Task: estimate the DFT (PBEsol) result for a neutral vacant O site (Va(O)) (site 3 of 3) in monoclinic O5PPdSr (C2/c, monoclinic) (32-atom cell, from the pure elements).
Answer: E_f 3.52 eV

Q: What does MACE-MPA-0 (machine-learned potential) give for rhombohedral CCr2Zn (R-3m, rhombohedral)?
A: The bulk elastic modulus is 134 GPa.

Task: estimate the r²SCAN+rVV10 result for tetragonal Co4Ni5 (I4/mmm, tetragonal).
Answer: magnetic moment 1.22 μ_B/atom

Task: estimate the HSE06 hybrid DFT result for a S-for-O substitution (S(O)) (site 1 of 4) in orthorhombic MgO6W2 (Pmn21, orthorhombic) (1 in 24).
Answer: DOS near EF (about ±0.4 eV) 0.256 states/eV per atom

Task: estimate the HSE06 hybrid DFT result for a (010) slab of monoclinic RuSiTa (P21/m, monoclinic) (5.6 Å film).
Answer: DOS near EF (about ±0.2 eV) 0.535 states/eV per atom

Q: What does MS-PBEl give for Ta substituting for Zr in ZrI2Cl (Ama2) (1 in 8) (remark: doubtful)?
A: The DOS near EF (about ±0.4 eV) is 0.477 states/eV per atom.

Task: estimate the HSE06 hybrid DFT result for a thin (100)-oriented layer of Co3Fe2Ni2 (about 8 Å thick (on the ordered crystal's own axes), with Mn for the outermost Fe).
Answer: workfunction 3.73 eV

Task: estimate the GAM result for Cu substituting for Cd (site 1 of 2) in MgCd3Te4 (Amm2) (1 in 12).
Answer: substitution energy 1.46 eV

Q: What does HSE06 hybrid DFT give for a (11-20) slab of rhombohedral CHf2Zn (R-3m, rhombohedral) (8.1 Å film)?
A: The calculated E_gap is 0.00 eV.

Q: What does DFT (PBEsol) give for orthorhombic La4OSSe4 (Amm2, orthorhombic) (remark: doubtful: the cell and its end members may not have kept one structure)?
A: The energy relative to the composition-weighted average of La2SSe2 and La2OSe2 in their Cmcm forms is -22.53 meV per atom.

Task: estimate the r2SCAN meta-GGA result for orthorhombic CaNi2O5 (Pmmn, orthorhombic).
Answer: magnetic moment 0.26 μ_B/atom

Task: estimate the DFT (PBEsol) result for Ca3InGa (Cmcm).
Answer: bulk elastic modulus 31 GPa

Task: estimate the HISS result for φ-AgIn2 (I4/mcm).
Answer: DOS near EF (about ±0.4 eV) 0.323 states/eV per atom

Task: estimate the r2SCAN meta-GGA result for a (110) slab of monoclinic Ca3Si4Zn2 (C2/m, monoclinic) (7.7 Å film).
Answer: workfunction 3.53 eV

Q: What does r2SCAN meta-GGA give for tetragonal MoSc2Si2 (P4/mbm, tetragonal)?
A: The heat of formation is -0.70 eV atom⁻¹.

Task: estimate the r2SCAN meta-GGA result for a (10-10) slab of hexagonal AlPt2Y (P63/mmc, hexagonal) (11.2 Å film).
Answer: workfunction 3.67 eV

Q: What does vdW-DF3-opt1 give for a Ta-for-Ca substitution (Ta(Ca)) in rhombohedral Ca2GaPd3 (R-3m, rhombohedral) (25% Ta)?
A: The DOS near EF (about ±0.4 eV) is 0.672 states/eV per atom.

Q: What does r²SCAN+rVV10 give for Al substituting for Pt (4-fold site) in Ba2Pt3CuGe4 (C222) (1 in 9)?
A: The DOS near EF (about ±0.4 eV) is 0.451 states/eV per atom.

Task: estimate the HSE06 hybrid DFT result for the (110) surface of Fe3Co2Pt4Ni (Pmm2) (8.6 Å film).
Answer: DOS near EF (about ±0.2 eV) 0.297 states/eV per atom, spin polarization around the Fermi energy -36.71 % and largest on-site spin moment 3.545 Bohr magnetons

Experimentally, PtSiTi (Pnma) has a = 6.335, b = 3.801, c = 7.336 Å (powder XRD, on the paper's own axes).
Task: estimate the r2SCAN meta-GGA result for orthorhombic PtSiTi (Pnma, orthorhombic).
Answer: length of lattice vector a 6.353 angstrom, b-axis length 3.792 angstrom and lattice parameter c 7.346 angstrom

Q: What does LDA (VWN) give for the (001) surface of AgAl (Fd-3m) (10.0 Å film) (remark: doubtful)?
A: The DOS near EF (about ±0.2 eV) is 0.395 states/eV per atom.

Q: What does DFT (PBEsol) give for the (010) surface of Ba2Zn2Al (C2/m) (7.4 Å film)?
A: The surface energy σ is 0.59 J/m2.

Q: What does mBEEF give for a neutral vacant Y site (Va(Y)) (site 3 of 3) in rhombohedral ordered Y3Sc0.5Ga0.5N4 (R-3m, rhombohedral) (48-atom cell) (remark: doubtful: the moment doesn't fit the electron count, so bands are partly filled on this k-mesh)?
A: The M_tot per cell is 2.204 Bohr magnetons and the largest on-site spin moment is 0.322 Bohr magnetons.

Q: What does r2SCAN meta-GGA give for a neutral Si antisite on the Ge site (Si(Ge)) in orthorhombic ordered Si0.5Ge0.25Sn0.25 (I212121, orthorhombic) (32-atom cell, from the pure elements)?
A: The E_f is 0.12 eV.

Task: estimate the DFT (PBEsol) result for Si substituting for Ga in Sc2Cu3Ga (R-3m) (1 in 4).
Answer: DOS near EF (about ±0.4 eV) 0.815 states/eV per atom

Q: What does LDA (VWN) give for hexagonal Fe3Ge2Pb (P6/mmm, hexagonal)?
A: The DOS near EF (about ±0.4 eV) is 1.081 states/eV per atom, the spin polarization around the Fermi energy is -54.74 % and the largest on-site spin moment is 1.145 Bohr magnetons.

Task: estimate the DFT (PBEsol) result for a (010) slab of monoclinic O6SrW2 (C2/m, monoclinic) (17.6 Å film).
Answer: surface energy σ 1.00 J/m2

Q: What does SOGGA11 give for a neutral vacant Au site (Va(Au)) (site 4 of 4) in trigonal Au3CuSn4 (P-3m1, trigonal) (48-atom cell)?
A: The DOS near EF (about ±0.4 eV) is 0.358 states/eV per atom.

Q: What does r²SCAN+D3(BJ) give for a Lu-for-Te substitution (Lu(Te)) (3-fold site) in beta-diarsenic tritelluride (1 in 21) (remark: doubtful)?
A: The lattice parameter c is 29.69 angstrom.

Task: estimate the HISS result for a thin (100)-oriented layer of ordered In0.5Ga0.5N (about 8 Å thick ({11-20} on the underlying hexagonal axes), with Sc for the outermost In).
Answer: valence band maximum below the vacuum level 5.43 eV

Q: What does r2SCAN meta-GGA give for the (100) surface of In3AsSSe2 (Pmn21) (4.1 Å film)?
A: The electron affinity (EA) is 3.66 eV.

Q: What does DFT (PBEsol) give for the (010) surface of Hf4CN (Cmmm) (15.1 Å film)?
A: The DOS near EF (about ±0.2 eV) is 0.624 states/eV per atom.